Simulation summary

| Crystal | Symmetry | System | Functional | Remark | Electron affinity [eV] | experimental value |
|---|---|---|---|---|---|---|
| KInS$_{2}$ | I-42d | (110) surface, 7.6-Å-thick slab | PBE | - | 2.87 | - |
| Al$_{2}$PAs | R3m | (11-20) surface, 3.9-Å-thick slab | PBEsol | - | 3.80 | - |
| rhombohedral KLuF4(11-20) surface | R-3m | 7.7 Å thick film | HSE06@PBE | - | 1.04 | - |
| Cd$_{2}$SnO$_{4}$ (dicadmium stannate) | - | (010) slab, thickness ~10 Å, Ge replacing the outermost Cd atoms | PBEsol | - | 4.57 | - |
| MgZnO$_{2}$ | P3m1 | (11-20) surface, 8.2-Å-thick slab | PBEsol | - | 3.69 | - |
| InSe (indium(II) selenide) | R3m | 2D slab, 1 ML | HSE06@PBE | - | 4.07 | InSe (layered, R3m): electron affinity 4.45 eV (few layers) |
| PbSbAsO$_{6}$ | P312 | (11-20) surface, 5.1-Å-thick slab | PBEsol | - | 3.91 | - |
| GeC$_{5}$Si$_{2}$ | Cm | (010) surface, 6.0-Å-thick slab | r2SCAN | - | 4.71 | - |
| WSSe | P-3m1 | 2D slab, 1 ML | r2SCAN+D3(BJ) | doubtful | 4.12 | - |
| GeSiO$_{4}$ | P2$_{1}$/c | (001) surface, 9.4-Å-thick slab | PBE | - | 4.53 | - |
| CdHg$_{4}$S$_{5}$ | Imm2 | (100) surface, 6.2-Å-thick slab | HSE06 | - | 4.30 | - |
| Bi$_{3}$SbS$_{2}$Te$_{4}$ | Cm | (010) surface, 8.4-Å-thick slab | LDA | - | 4.45 | - |
| 2H-WTe2 | P63/mmc | sheet, 1 layer | LDA | - | 3.72 | - |
| antifluorite Li2Te | Fm-3m | (110) surface, 11.5 Å film | r2SCAN+D3(BJ) | - | 2.29 | - |
| CsKTe3 | Cmc21 | (110) surface, 6.9 Å film | PW91 | - | 3.07 | - |
| Ge (germanium) | P4$_{3}$2$_{1}$2 | (001) surface, 10.7 Å film with H-terminated surfaces | r2SCAN | - | 3.85 | - |
| beta-Cu2HgI4 | I-42m | (101) surface, 16.7 Å film | PBE | - | 4.43 | - |
| InGaS2 | P-3m1 | sheet, 2 layers | PBE+D3(BJ) | - | 4.38 | - |
| SiO$_{2}$ (silicon(IV) oxide) | P2$_{1}$ | (100) surface, 13.1-Å-thick slab | PBE | - | 4.75 | SiO2 (amorphous): electron affinity 0.9 eV (298 K) |
| β-NaFeO2-type magnesium silicon nitride | - | (010) surface, 13.0-Å-thick slab | optB88-vdW | - | 2.52 | - |
| Sb$_{6}$SSe$_{4}$Te$_{4}$ | Cm | 2D slab, 2 ML | rVV10 | doubtful | 5.09 | - |
| BiSbSe$_{3}$ | C2/m | 2D slab, 2 ML | PBE+D3(BJ) | - | 4.89 | - |
| GeSi$_{5}$ | Imm2 | (100) surface, 5.8 Å film with H-terminated surfaces | PBE0@PBE | - | 2.67 | - |
| Zn$_{2}$SSe | R3m | (11-20) surface, 7.8-Å-thick slab | PBE+D3(BJ) | - | 3.59 | - |
| GeSe$_{2}$ (germanium(IV) selenide) | Fdd2 | (100) surface, 6.9-Å-thick slab | revTPSS | - | 4.18 | - |
| TiC (titanium(IV) carbide) | P6$_{3}$/mmc | (0001) surface, 8.6-Å-thick slab | rVV10 | - | 4.32 | - |
| ZnSiN2 | P3m1 | (11-20) surface, 7.7 Å film | LDA | - | 4.47 | - |
| GaP (gallium monophosphide) | - | (110) surface, 7.8-Å-thick slab | PBEsol | - | 4.24 | electron affinity 3.45 eV (single crystal, (110) face, cleaved surface, approximate preliminary value, photoemission) |
| Janus PtSSe | P3m1 | 2D slab, 1 ML | LDA | doubtful | 4.41 | - |
| Si2N2O | Cmc21 | (010) surface, 8.3 Å film | HSE06@PBE | - | 3.08 | - |
| MgC2 | I4/mmm | (001) surface, 8.4 Å film | PBE | - | 4.25 | - |
| Li2Zn2PAs | R3m | (11-20) surface, 6.2 Å film | HSE06 | - | 3.27 | - |